When BiVO4 (space group Cmmm) is calculated with GGA-PBEsol (remark: doubtful: the gap is so narrow that the bands may be crossed or inverted), the computed direct gap Eg,dir is 0.131 eV.

When rhombohedral InGaZnO4 (space group R3m, No. 160) (ε = +1.5% along [1-100], all other strain components zero) is calculated with AM05, the computed direct gap Eg,dir is 1.101 eV. When unstrained InGaZnO4 (R-3m) is measured, the band gap is 3.27 eV (powder, optical gap).